{"formula": "Ga2GeN", "sg": "P63/mmc", "case": "at 3 GPa", "xc": "DFT-LDA", "DOS near EF (about ±0.2 eV) [states/eV per atom]": 0.345}
{"formula": "La2Au6In", "sg": "Fm-3m", "case": "same cell size and shape as Sr2Au6In", "xc": "GGA-PBEsol", "computed band gap [eV]": 0.00}
{"formula": "Sn3Sb2Se6", "sg": "P-31m", "xc": "DFT-LDA", "DOS near EF (about ±0.4 eV) [states/eV per atom]": 0.146}
{"formula": "SrCrF6", "sg": "R-3m", "xc": "mBEEF", "volume per atom [A^3/atom]": 12.9, "expt.": "volume 12.52 Å³/atom (diffraction)"}
{"formula": "UGa", "sg": "P-6m2", "xc": "LDA (VWN)", "remark": "doubtful: it includes the strain energy of another functional's geometry", "energy relative to the Cmmm phase [meV atom⁻¹]": -205.6}
{"formula": "In4PAsSb2", "sg": "Aem2", "case": "at 2 GPa", "xc": "r2SCANh", "computed minimum direct band gap [eV]": 0.691}
{"formula": "Fe2Al3", "sg": "P-3m1", "xc": "MACE-MPA-0 (machine-learned potential)", "remark": "not the ground state", "enthalpy of formation [eV per atom]": -0.24}
{"formula": "Ag6CdGa", "sg": "P4/mmm", "xc": "r2SCAN meta-GGA", "remark": "doubtful: the k-mesh, or the interpolation on it, may be too coarse", "lattice constant a [Å]": 4.153, "lattice constant c [Å]": 8.080}
{"formula": "InB3N3P", "sg": "Amm2", "case": "at 2 GPa", "xc": "HSE06 hybrid DFT", "DOS near EF (about ±0.2 eV) [states/eV per atom]": 0.224}
{"formula": "SnB2MoO6", "sg": "R-3", "xc": "AM05", "magnetic moment per atom [μB per atom]": 0.20}
{"formula": "cesium hexafluoroplatinate(IV)", "sg": "P-3m1", "case": "+0.75% shear, axes [1-100] and [11-20]", "xc": "CHGNet 0.3.0 (machine-learned potential)", "strain energy [meV atom⁻¹]": 0.031, "τ_shear [GPa]": 0.064}
{"formula": "BaAu2Al2", "sg": "I4/mmm", "case": "at 0.5 GPa", "xc": "MS2", "DOS near EF (about ±0.2 eV) [states/eV per atom]": 0.647, "enthalpy relative to the P4/nmm phase [meV atom⁻¹]": 52.99}
{"formula": "Ti3MoPd2", "sg": "P-3m1", "case": "at 12 GPa", "xc": "GGA-PBEsol", "volume per atom [A^3/atom]": 14.3}
{"formula": "RaAs2O6", "sg": "P-31m", "xc": "r2SCAN meta-GGA", "volume per atom [A^3/atom]": 14.1}
{"formula": "BeCu2I4", "sg": "I-42m", "xc": "HSE06 hybrid DFT", "computed band gap [eV]": 3.64}
{"formula": "CoPt5", "sg": "P4/mmm", "xc": "OFR2", "enthalpy of formation [eV per atom]": -0.04}
{"formula": "Ga2TeSe", "sg": "P-6m2", "xc": "rev-vdW-DF2", "energy relative to the P63mc ordering [meV atom⁻¹]": 0.220}
{"formula": "ScHfTaO6", "sg": "P-31c", "xc": "HSE06 hybrid DFT", "lattice constant a [Å]": 5.258, "lattice constant c [Å]": 9.059, "density ρ [g/cm³]": 7.663, "mean distance to the closest neighbouring atom [Å]": 2.016, "shortest Ta–neighbor distance in the first coordination shell [Å]": 1.986, "d_max from Ta to its first coordination shell [Å]": 1.986}
{"formula": "Fe3Ni2", "sg": "P4/mmm", "case": "ε_[100] = +0.8%, uniaxial", "xc": "GGA-PBEsol", "volume per atom [A^3/atom]": 10.9}
{"formula": "NbCo2Cu3Al2", "sg": "P3m1", "case": "same cell size and shape as NbIr2Cu3Al2", "xc": "r2SCAN meta-GGA", "mean distance to the closest neighbouring atom [Å]": 2.479, "avg. NN distance at the Co site (11 neighbors) [Å]": 2.635}
{"formula": "nickel trialuminide", "sg": "Pmmm", "case": "(001)-plane biaxial strain: -1.6%", "xc": "r2SCAN meta-GGA", "volume per atom [A^3/atom]": 13.6}
{"formula": "CaMn2P2", "sg": "I4/mmm", "case": "+1% biaxial strain in the (001) plane, other dimensions held", "xc": "DFT-LDA", "magnetic moment per atom [μB per atom]": 0.34}
{"formula": "Cs2YInI6", "sg": "P4/mmm", "xc": "GGA-PBEsol", "enthalpy of formation [eV per atom]": -1.39}
{"formula": "VWZn", "sg": "P3m1", "case": "(11-20)-plane biaxial strain: -2%", "xc": "r2SCAN meta-GGA", "lattice constant a [Å]": 4.355, "lattice constant c [Å]": 2.516, "density ρ [g/cm³]": 11.85, "mean distance to the closest neighbouring atom [Å]": 2.516, "shortest Zn–neighbor distance in the first coordination shell [Å]": 2.516, "d_max from Zn to its first coordination shell [Å]": 3.086}